{"formula": "Ag2CdSiS4", "sg": "Pmn21", "xc": "GLLB-SC", "calculated band gap [eV]": 2.4, "expt.": "band gap = 2.56 eV (powder, diffuse reflectance)"}
{"formula": "Cs2SeF2Cl4", "sg": "I4/mmm", "case": "+0.75% axial strain in the [110] direction", "xc": "SG4", "mean electronic relative permittivity": 2.948, "long-wavelength refractive index (mean over directions)": 1.717}
{"formula": "CaPdIn5", "sg": "P4/mmm", "xc": "optPBE-vdW", "volume [Å³ per atom]": 25}
{"formula": "Ga3AlNAs3", "sg": "Pmm2", "xc": "HSE06 hybrid DFT", "calculated smallest direct gap [eV]": 0.630}
{"formula": "barium tin zinc antimonide (BaSnZnSb2)", "sg": "Cmc21", "xc": "GGA-PBEsol", "volume [Å³ per atom]": 30}
{"formula": "BaSr3Ni4Si4", "sg": "I4mm", "xc": "MACE-MPA-0 (machine-learned potential)", "bulk modulus [GPa]": 38}
{"formula": "antimony sulfide bromide", "sg": "C2/m", "case": "under 2 GPa pressure", "xc": "r²SCAN+D3(BJ)", "remark": "without LO-TO splitting", "highest zone-center phonon [cm⁻¹]": 326}
{"formula": "lanthanum hafnium niobium oxide (LaHfNbO6)", "sg": "P-31c", "case": "ε_biax = +1% in the (0001) plane, all other strains zero", "xc": "r²SCAN+D3(BJ)-ATM", "remark": "without LO-TO splitting", "highest zone-center phonon [cm⁻¹]": 709}
{"formula": "lead niobate", "sg": "C2/m", "xc": "HSE06 hybrid DFT", "volume [Å³ per atom]": 15, "expt.": "PbNb2O6 (R3m): volume = 13.62 Å³/atom (diffraction)"}
{"formula": "sodium rubidium bismuth sulfide (NaRbBi2S4)", "sg": "C2", "xc": "SG4", "mean electronic relative permittivity": 6.328, "long-wavelength refractive index (mean over directions)": 2.516}
{"formula": "cobalt tin fluoride (CoSnF6)", "sg": "R-3", "xc": "r2SCAN meta-GGA", "volume [Å³ per atom]": 13, "expt.": "volume = 13.65 Å³/atom (diffraction)"}
{"formula": "intermetallic SrMgPt2Sn", "sg": "I-4m2", "xc": "DFT-LDA", "density of states within about 0.2 eV of the Fermi level [states/eV per atom]": 0.433}
{"formula": "intermetallic Pd5Sn7", "sg": "I4mm", "xc": "PET-OMat-S (machine-learned potential)", "volume [Å³ per atom]": 22}
{"formula": "silver cadmium gallium oxide (AgCd2GaO4)", "sg": "I-42m", "xc": "r2SCAN meta-GGA", "volume [Å³ per atom]": 15}
{"formula": "Li2Mg2SbBi", "sg": "P4mm", "xc": "HSE06 hybrid DFT", "calculated smallest direct gap [eV]": 1.132}
{"formula": "BaMg2SeS2", "sg": "Immm", "case": "+1.5% axial strain in the [001] direction", "xc": "PET-OMat-S+D3(BJ) (machine-learned potential)", "volume [Å³ per atom]": 24}
{"formula": "BeSe", "sg": "P42/mnm", "case": "+1% uniaxial strain along [001]", "xc": "GFN1-xTB (tight binding)", "lowest optical phonon at the zone centre (negative if imaginary) [cm⁻¹]": 56.48}
{"formula": "cubic magnesium fluorozirconate", "xc": "rSCAN", "calculated smallest direct gap [eV]": 7.702}
{"formula": "SiBr2Cl", "sg": "C2/m", "case": "at 1.5 GPa", "xc": "BEEF-vdW", "lowest optical phonon at the zone centre (negative if imaginary) [cm⁻¹]": 21.13}
{"formula": "lutetium tantalum oxide (Lu3TaO7)", "sg": "C2221", "xc": "HSE06 hybrid DFT", "calculated smallest direct gap [eV]": 5.300}
{"formula": "MgIr2Ga", "sg": "P4/mmm", "xc": "HSE06 hybrid DFT", "remark": "without LO-TO splitting", "highest zone-center phonon [cm⁻¹]": 357}
{"formula": "RbVBr3", "sg": "P63/mmc", "xc": "r2SCAN meta-GGA", "remark": "not the ground state", "volume [Å³ per atom]": 31, "expt.": "volume = 29.85 Å³/atom (diffraction)"}
{"formula": "CaGeAs2", "sg": "I-42d", "xc": "GGA-PBEsol", "calculated smallest direct gap [eV]": 0.579}
{"formula": "wurtzite gallium monophosphide", "xc": "GGA-PBEsol", "shear modulus (Hill average) [GPa]": 52.61, "Young's modulus (Hill average) [GPa]": 130.7, "highest zone-centre vibration of the computed cell [cm⁻¹]": 365.8, "Poisson's ratio (Hill average)": 0.242, "longitudinal speed of sound in a polycrystal [km/s]": 6.092, "transverse speed of sound in a polycrystal [km/s]": 3.555, "expt.": "GaP (F-43m): shear modulus = 56.5 GPa, Young's modulus = 140 GPa, Poisson's ratio = 0.31 (single crystal), longitudinal speed of sound = 6.32 km/s (298 K), transverse speed of sound = 3.75 km/s"}